| Compound | Space group | Case | measured | Functional | Remark | Result |
|---|---|---|---|---|---|---|
| SnMoS$_{2}$Te$_{2}$ | P3m1, no. 156 | - | - | rev-vdW-DF2 | - | a-axis lattice constant 3.241 Å; cell parameter along the c axis 15.44 Å; density 6.313 g/cm^3; mean NN distance 2.839 Å |
| CaAlGaSe$_{4}$ | I$\bar{4}$, no. 82 | - | - | DFT (PBEsol) | - | computed bandgap 2.31 eV |
| MgHgZnTe$_{3}$ | P3m1, no. 156 | -4.5% isotropic strain within the (0001) plane | - | DFT-LDA | - | volume 28.9 Å3/atom |
| RhCo | P3m1, no. 156 | (0001) biaxial strain, ε$_{∥}$ = +2.4%, ε$_{⊥}$ = 0 | - | DFT (PBE) | - | computed bandgap 0.00 eV |
| ZrTiO$_{4}$ | C2/m, no. 12 | +0.75% isotropic strain within the (010) plane | unstrained ZrTiO4 (alloy, Pbcn): band gap = 3.65 eV (diffuse reflectance at room temperature) | HSE03 | - | computed E$_{g}$^dir 4.868 eV |
| CrBr3 | - | sheet | - | HSEsol | - | computed bandgap 3.08 eV |
| WS$_{3}$ | Pm$\bar{3}$m, no. 221 | P = 4 GPa | - | DFT (PBE) | doubtful: it includes the strain energy of another functional's geometry | enthalpy relative to the P6/mmm phase -13.30 meV per atom |
| Cd$_{4}$HgTe$_{5}$ | Cm, no. 8 | - | - | MACE-MPA-0+D3(BJ) (machine-learned potential) | - | shear modulus (VRH average) 11.11 GPa; isotropic Young's modulus in the Voigt–Reuss–Hill (VRH) scheme 30.40 GPa |
| SrBe3O4 | P-62c | - | volume = 10.21 Å³/atom (diffraction) | DFT (PBE) | - | volume 10.4 Å3/atom |
| Bi$_{3}$SbSe$_{6}$ | R3m, no. 160 | - | - | GFN1-xTB (tight binding) | - | volume 25.6 Å3/atom |
| Al$_{12}$As$_{9}$SbP$_{2}$ | Pm, no. 6 | +2.4% isotropic strain within the (010) plane | - | CHGNet 0.3.0 (machine-learned potential) | - | E$_{strain}$ 4.525 meV per atom; average in-plane stress (tensile positive) 1.453 GPa |
| Ge$_{3}$Sn | P6$_{3}$mc, no. 186 | - | - | r2SCAN meta-GGA | - | volume 25.8 Å3/atom |
| T2-MgAl$_{2}$C$_{2}$ | - | -1.6% isotropic strain within the (11$\bar{2}$0) plane | - | DFT-LDA | - | E$_{strain}$ 5.930 meV per atom; average in-plane stress (tensile positive) -5.359 GPa |
| Mn$_{2}$SeTe | P$\bar{6}$m2, no. 187 | -0.8% isotropic strain within the (0001) plane | - | DFT (PBE) | - | volume 20.9 Å3/atom |
| ScInAlN$_{3}$ | P3m1, no. 156 | - | - | DFT (PBEsol) | - | ΔE$_{f}$ -1.01 eV/atom |
| Hf2ZrNbO8 | Pmm2 | +1.6% biaxial strain in the (001) plane, other dimensions held | - | DFT (PBEsol) | doubtful | N(E) within ~0.4 eV of E$_{F}$ 0.300 states/eV per atom |
| GaAl$_{3}$O$_{6}$ | R$\bar{3}$, no. 148 | - | - | SevenNet-l3i5 (machine-learned potential) | - | compression modulus 177 GPa |
| GeSb$_{2}$SeTe$_{3}$ | - | 2D sheet, +3.6% in-plane uniaxial strain perpendicular to the shortest lattice vector, other dimensions fixed | - | PBE0@PBE | doubtful | E$_{vac}$ − E$_{CBM}$ 4.98 eV |
| BaMn$_{8}$P$_{4}$ | C2/m, no. 12 | - | - | DFT (PBE) | - | volume 14.6 Å3/atom |
| GaB12C2 | R-3m | +1.2% uniaxial strain along [0001] | - | PBE+D3 | doubtful: the average over energy may be far from the value at the Fermi level itself, and can even change the other way | N(E) within ~0.4 eV of E$_{F}$ 0.127 states/eV per atom |
| Na$_{5}$LiS$_{6}$ | Amm2, no. 38 | - | - | PET-OMat-S (machine-learned potential) | - | volume 22.0 Å3/atom |
| Hf2ZrSe6 | P-31m | at 3 GPa | - | PET-MAD-S 1.6+D3(BJ) (machine-learned potential) | - | volume 23.3 Å3/atom |
| SnGeSe$_{4}$ | P2$_{1}$/c, no. 14 | +0.8% axial strain in the [010] direction | - | PET-OMat-S (machine-learned potential) | - | volume 27.8 Å3/atom |
| FePtNi$_{2}$ | Pmmm, no. 47 | +1.2% isotropic strain within the (001) plane | - | PET-OMat-S (machine-learned potential) | - | E$_{strain}$ 3.497 meV per atom; average in-plane stress (tensile positive) 3.719 GPa |